At the GGA-PBE level, ZnLi2OSe [No. 123] (+2.4% [100] uniaxial strain) shows an energy relative to the unstrained cell of 2.043 meV/atom and a uniaxial stress, positive in tension of 2.203 GPa. At the GGA-PBEsol level, L21 InCo2Fe ((001) biaxial strain, ε = +1.5%) shows a net magnetic moment of 1.27 μB per atom. According to PET-OMAD-S (machine-learned potential), Cu2STe [No. 156] has a formation energy of -0.08 eV per atom. At the PET-OMat-S (machine-learned potential) level, Ta3Sb [No. 223] shows a volume of 18.7 Å³ per atom. In the lab, it shows a volume of 18.24 Å³/atom (diffraction). At the GGA-PBEsol level, Na2Cs3Br5 [No. 139] (remark: doubtful) shows a hole mass (harmonic mean over directions) of 1.652 m_e. According to revPBE, Ga2AlN3 [P3m1] (+0.8% uniaxial strain along [0001]) has an energy relative to the unstrained cell of 0.793 meV/atom and a uniaxial stress, positive in tension of 2.754 GPa. At the GGA-PBEsol level, AlGa2InP4 [No. 8] (+1.5% shear deformation between [010] and [001]) shows a mean distance to the nearest neighbour of 2.376 Å, a shortest distance from Al to its first shell of neighbours of 2.340 Å and a longest distance from Al to its first shell of neighbours of 2.411 Å. At the GGA-PBE level, β-FeB [Pnma] shows a density of states within about 0.2 eV of the Fermi level of 0.797 states/eV per atom, a spin polarisation near the Fermi level of -69.97 % and a largest spin moment on one atom of 1.258 μB. Experiment gives it an ordered moment of 1.1 μB (for Fe, 4 K, magnetisation). At the GGA-PBEsol level, Sn2ZrBa3O9 [No. 65] (lattice fixed to that of Ba3ZrTi2O9) (remark: doubtful) shows a hole mass (harmonic mean over directions) of 1.366 m_e. At the PET-OMat-S+D3(BJ) (machine-learned potential) level, rutile GeO2 [No. 136] (-1% [001] uniaxial strain) shows a volume of 9.6 Å³ per atom. Experimentally, unstrained GeO2 (P42/mnm) has a volume of 9.26 Å³/atom (diffraction). According to GGA-PBE, double perovskite InNaCs2F6 (remark: doubtful: it includes the strain energy of another functional's geometry) has a formation energy of -2.89 eV per atom. At the revPBE+D3(BJ) level, Li3SeS2 [No. 123] (P = 5 GPa) shows a density of states within about 0.2 eV of the Fermi level of 0.279 states/eV per atom. At the GGA-PBEsol level, Al2LuLaO6 [No. 121] shows a computed band gap of 3.79 eV. According to GGA-PBE, HgSiNP [No. 156] (-1.5% [11-20] uniaxial strain) has an energy relative to the unstrained cell of 1.537 meV/atom and a uniaxial stress, positive in tension of -1.773 GPa. At the GGA-PBEsol level, SnSi2Ge3 [I-4m2] shows an elastic constant C44 of 55.69 GPa. According to SevenNet-l3i5 (machine-learned potential), Sn4Ge3Si5 [No. 8] has an elastic Debye temperature of 248.7 K. According to PET-MAD-S 1.6 (machine-learned potential), Pb2PdZr [No. 129] has a shear modulus (Hill average) of 24.32 GPa, a Young's modulus (Hill average) of 65.47 GPa, an elastic constant C11 of 96.39 GPa, an elastic constant C12 of 53.61 GPa, an elastic constant C13 of 55.94 GPa and an elastic constant C33 of 116.4 GPa. At the PET-MAD-S 1.6 (machine-learned potential) level, rock-salt MoN (lattice fixed to that of TiN) shows an elastic constant C11 of 699.5 GPa, an elastic constant C12 of 169.0 GPa and an elastic constant C44 of -64.18 GPa. At the PBE+D3(BJ) level, NaSH [Pbcm] shows a lattice constant a of 3.701 Å, a lattice constant b of 7.083 Å, a lattice constant c of 7.403 Å, a density of 1.919 g/cm³, a mean distance to the nearest neighbour of 1.833 Å and a shortest distance from Na to another atom of 2.774 Å. In experiments on NaSH (R-3m), the density is 1.79 g/cm³ (298 K). According to Stillinger-Weber (force field), Cd2STe [No. 156] (remark: without LO-TO splitting) has a highest zone-center phonon frequency of 347 cm⁻¹. According to r²SCAN+D3(BJ), TaHfSe2Te2 [No. 8] has a volume of 26.1 Å³ per atom. According to r²SCAN+rVV10, Pb2ZrSiO6 [Amm2] has a computed smallest direct gap of 2.723 eV. According to GGA-PBE, NbAlO4 [No. 65] ((010) biaxial strain, ε = +2.4%) (remark: without LO-TO splitting) has a highest zone-center phonon frequency of 757 cm⁻¹. According to MACE-MPA-0 (machine-learned potential), AlGa3As4 [No. 8] has a volume of 23.6 Å³ per atom.